Simulation summary

* La₄Mn₂O₁₂PdPt (P1̄): r2SCAN+U largest atomic moment 3.91 μB, magnetisation 0.00 T, lead of parallel spins over the best other order -52 meV per magnetic atom
* CuFeO₂ (I4̄2d): r²SCAN largest atomic moment 3.48 μB, magnetisation 0.00 T, lead of parallel spins over the best other order -258 meV per magnetic atom; vs expt.: CuFeO2 (delafosite, R-3m): ordered moment 4.4 μB (for Fe); CuFeO2 (delafossite, rhombohedral, R-3m): saturation moment per atom 1.25 μB (powder, in a saturating field, 8 K, pulsed-field magnetization)
* KO₅V₃ (P1): r2SCAN+U largest atomic moment 1.52 μB, magnetisation 0.00 T, lead of parallel spins over the best other order -51 meV per magnetic atom
* GaIn₃Sc₄ (I4/mmm): PBE largest atomic moment 0.27 μB, magnetisation 0.00 T, size of the spin polarisation at Fermi level 0.0 %, lead of parallel spins over the best other order -6.1 meV per magnetic atom
* AsCo₂Mn (Fm3̄m): r²SCAN largest atomic moment 3.43 μB, magnetisation 1.48 T, size of the spin polarisation at Fermi level 100 %, lead of parallel spins over the best other order 224 meV per magnetic atom
* CrO₄P (I4₁md): r2SCAN+U largest atomic moment 2.34 μB, magnetisation 0.00 T, lead of parallel spins over the best other order -13 meV per magnetic atom; vs expt.: CrO4P (β, CrVO4 type, Cmcm): ordered moment 2.5 μB (for Cr, neutron diffraction)
* HfNiIr2 (Fm-3m): r²SCAN largest atomic moment 1.22 μB, magnetisation 0.00 T, size of the spin polarisation at Fermi level 0.0 %, lead of parallel spins over the best other order -62 meV per magnetic atom
* Cu3Mn2In3Te8 (C2): r²SCAN largest atomic moment 4.35 μB, magnetisation 0.00 T, lead of parallel spins over the best other order -11 meV per magnetic atom
* F₅Fe₂K (I4/mmm): r2SCAN+U largest atomic moment 3.40 μB, magnetisation 0.00 T, lead of parallel spins over the best other order -31.6 meV per magnetic atom
* Cu2PdO3 (Ama2): r²SCAN largest atomic moment 0.59 μB, magnetisation 0.00 T, lead of parallel spins over the best other order -37 meV per magnetic atom
* Br₂Cl₄K₂V (I4/m): r2SCAN+U (remark: the magnetic order is undecided) largest atomic moment 0.99 μB, magnetisation 0.05 T, lead of parallel spins over the best other order 0.0 meV per magnetic atom
* BGdNi₂Rh (P4/mmm): r²SCAN largest atomic moment 7.01 μB, magnetisation 1.27 T, size of the spin polarisation at Fermi level 35 %, lead of parallel spins over the best other order 3 meV per magnetic atom
* Cs₂Mn₃Te₄ (Ibam): r2SCAN+rVV10 largest atomic moment 4.32 μB, magnetisation 0.00 T, lead of parallel spins over the best other order -207 meV per magnetic atom
* Na₂O₆RuTa (R3̄): r²SCAN largest atomic moment 1.40 μB, magnetisation 0.00 T
* PuSeI (Pmmn): r2SCAN+rVV10 (remark: the magnetic order is undecided) largest atomic moment 4.82 μB, magnetisation 0.52 T, lead of parallel spins over the best other order 0.0 meV per magnetic atom
* AgMnO2 (C2/m): PBE largest atomic moment 3.09 μB, magnetisation 0.00 T, lead of parallel spins over the best other order -89 meV per magnetic atom